DFT results

With HSE06, we obtain for Bi2Cs3Br9 (P-3m1) (+1.5% equibiaxial strain in (0001)) a volume of 42 Å³ per atom. Experiment gives unstrained Bi2Cs3Br9 (P-3m1) a volume of 38.79 Å³/atom (diffraction).